Calculated properties

Within G0W0 from r2SCAN, chalcopyrite AlCuTe2 (at the r2SCAN+rVV10 geometry) is found to have a calculated VBM–CBM gap of 2.39 eV. In the lab, AlCuTe2 (I-42d) shows a band gap of 2.06 eV. Within r²SCAN, orthorhombic N4Pu2SrZn [Cmcm] is found to have a calculated VBM–CBM gap of 0.30 eV. CuHg2GaS4 [I-4] was studied in GW (G0W0 from HSE06), where its calculated VBM–CBM gap equals 1.20 eV. monoclinic Cu2GeS3TeZn [Cm] was studied in GW (G0W0 from r2SCAN), where its calculated VBM–CBM gap equals 1.13 eV. Within G0W0 from HSE06, orthorhombic AgIO3 [Pca2_1] (at the r2SCAN+rVV10 geometry) is found to have a calculated VBM–CBM gap of 4.93 eV. Measurements on it find a band gap of 3.4 eV (approximate value). monoclinic Ag5Ba2S6Y [C2/m] was studied in GW (G0W0 from r2SCAN), where its calculated VBM–CBM gap equals 2.68 eV. orthorhombic HNPa2Se2 [Ibam] was studied in HSE06, where its calculated VBM–CBM gap equals 0.39 eV. monoclinic Mo2O8Sb [C2/m] was studied in HSE06, where its calculated VBM–CBM gap equals 0.70 eV. Within HSE06, a random alloy of W0.875Cr0.125Te2 [P63/mmc] is found to have a calculated VBM–CBM gap of 0.69 eV. Within G0W0 from HSE06, sulvanite Cu3NbSe4 [P-43m] (structure relaxed at the r²SCAN level) is found to have a calculated VBM–CBM gap of 2.51 eV. Experimentally, it has a band gap of 2.14 eV (powder, optical absorption). Within HSE06, triclinic C13H9N4S3 [P-1] is found to have a calculated VBM–CBM gap of 1.06 eV. rhombohedral Cr3O8Zn3 [R-3m] was studied in HSE06, where its calculated VBM–CBM gap equals 0.44 eV. hexagonal Fe2O9Se3 [P6_3/m] was studied in LDA, where its calculated VBM–CBM gap equals 0.00 eV. Within G0W0 from r2SCAN, tetragonal OTeTh [P4/nmm] (structure relaxed at the r²SCAN level) (remark: it relaxed far from the starting structure) is found to have a calculated VBM–CBM gap of 1.80 eV. In the lab, it shows an optical gap of 1.45 eV (at an unstated temperature, by optical absorption, on a single crystal). NaLi2HfF8 [I-4] was studied in HSE06, where its calculated VBM–CBM gap equals 0.18 eV. zircon-type NdO4V (structure relaxed at the r²SCAN level) was studied in G0W0 from r2SCAN (remark: 4f levels left out), where its calculated VBM–CBM gap equals 4.95 eV. When NdO4V (I41/amd) is measured, the band gap is 3.72 eV (zircon, single crystal, optical absorption). Within HSE06, cubic Cl12Cu3KLi4 [Im-3] is found to have a calculated VBM–CBM gap of 0.40 eV. Within HSE06, rhombohedral Cl18InTa6 [R-3] is found to have a calculated VBM–CBM gap of 0.69 eV. cubic La4Mn6O19 [I23] was studied in HSE06, where its calculated VBM–CBM gap equals 0.34 eV. Within HSE06, monoclinic Br3Cl2Cs6 [C2/m] is found to have a calculated VBM–CBM gap of 0.66 eV. delafossite CuFeO2 [R-3m] was studied in HSEsol, where its calculated VBM–CBM gap equals 1.78 eV. Measurements on CuFeO2 (R-3m) find a band gap of 1.5 eV (p-type). Within HSE06, a random alloy of Zn0.943Sn0.057Se [F-43m] is found to have a calculated VBM–CBM gap of 1.17 eV. monoclinic Cl6KOsTl [C2] was studied in r2SCAN+rVV10, where its calculated VBM–CBM gap equals 0.41 eV. chalcopyrite AgGaS2 (structure relaxed at the r²SCAN level) was studied in evGW0, where its calculated VBM–CBM gap equals 2.77 eV. Experiment gives AgGaS2 (I-42d) a band gap of 2.75 eV (298 K).